Calculated properties

Within HSE06 with spin-orbit coupling, HgZn3Te4 (space group I-42m) is found to have a calculated band gap of 1.2 eV.
Lu12Zr10GeSiO42 (space group Cm) was studied in DFT-r2SCAN, where its calculated band gap equals 4.6 eV.
In the lab, Ag2SO4 (Fddd) shows a band gap of 3.86 eV (orthorhombic, powder, 300 K, UV-vis-NIR diffuse reflectance). Within DFT-HSE06, orthorhombic silver sulphate (space group #70) is found to have a calculated band gap of 3.1 eV.
Within DFT-HSE06, tetragonal K3Al12O4N10 (space group #121) is found to have a calculated band gap of 0.0 eV.
orthorhombic Sc3TiAs4 (space group #65) was studied in DFT-r2SCAN, where its calculated band gap equals 0.0 eV.
triclinic Ag15Cd8GaGe8S32 (space group #1) was studied in r²SCANh, where its calculated band gap equals 1.5 eV.
Within r²SCANh, monoclinic LiBa3LaSi2N6 (space group #9) is found to have a calculated band gap of 2.5 eV.
cubic K2Sn2O3 (space group #199) was studied in evGW0, where its calculated band gap equals 2.6 eV.